Calculated properties

## BaLiSi (P63/mmc, hexagonal)
GGA-PBEsol results
volume per atom: 27 Å³ per atom

## ScInGa2N4 (R-3m), +1.2% biaxial strain in the (0001) plane
r²SCAN results
volume per atom: 11 Å³ per atom

## KLi2Sb (Fm-3m)
r²SCAN results
volume per atom: 23 Å³ per atom

## CaCd2As2 (P-3m1)
r²SCAN results
volume per atom: 24 Å³ per atom
experimental value: volume = 23.99 Å³/atom (diffraction)

## InAsO4 (I41/amd, tetragonal)
HSE results
volume per atom: 12 Å³ per atom

## Ni3In2Ag (P6/mmm, hexagonal)
SG4 results
volume per atom: 16 Å³ per atom

## V3MoCu4Al4 (I4mm, tetragonal)
PET-MAD-S 1.6 (machine-learned potential) results
volume per atom: 13 Å³ per atom

## SnSiO4 (Cmmm, orthorhombic), ε_[001] = +2%, uniaxial
rigid-ion Morse (force field) results
volume per atom: 10 Å³ per atom

## MgZn2S3 (P3m1)
CAM-B3LYP results
volume per atom: 21 Å³ per atom

## beta-W
AM05 results
volume per atom: 16 Å³ per atom
experimental value: volume = 16.42 Å³/atom (diffraction)

## MgZnO2 (R-3m, rhombohedral)
GGA-PBEsol results
volume per atom: 10 Å³ per atom

## Al3Co4Si4 (I-43m, cubic)
MACE-MPA-0 (machine-learned potential) results
volume per atom: 14 Å³ per atom

## AgCuHgSnTe4 (I-4), at 2 GPa
optPBE-vdW results
volume per atom: 32 Å³ per atom

## AgIrCu (P4/nmm, tetragonal)
r²SCAN results
volume per atom: 14 Å³ per atom

## InGaBAlP4 (Pm, monoclinic)
vdW-DF2 results
volume per atom: 21 Å³ per atom

## gamma-MoC, (0001)-plane biaxial strain: +1%
AM05 results
volume per atom: 10 Å³ per atom

## Mo4ZnSiC2 (P-6m2, hexagonal)
GGA-PBEsol results
volume per atom: 13 Å³ per atom

## Sc6Si2Te3Se (C2)
PET-MAD-S 1.6 (machine-learned potential) results
volume per atom: 23 Å³ per atom

## BeHgCd2S4 (R3m)
r²SCAN results
volume per atom: 23 Å³ per atom

## Ti2TaNbRu4 (P4/mmm, tetragonal)
HSE results
volume per atom: 15 Å³ per atom

## BeZn2Te3 (P3m1), at 1.5 GPa
PET-MAD-S 1.6+D3(BJ) (machine-learned potential) results
volume per atom: 25 Å³ per atom

## Cs4BeSb2 (R-3m, rhombohedral)
r²SCAN results
volume per atom: 51 Å³ per atom

## ScAlN2 (R3m, rhombohedral), (11-20)-plane biaxial strain: -3%
GGA-PBEsol results
volume per atom: 12 Å³ per atom

## ZrTi (P-6m2), 3 + 3 superlattice
EAM (force field) results
volume per atom: 21 Å³ per atom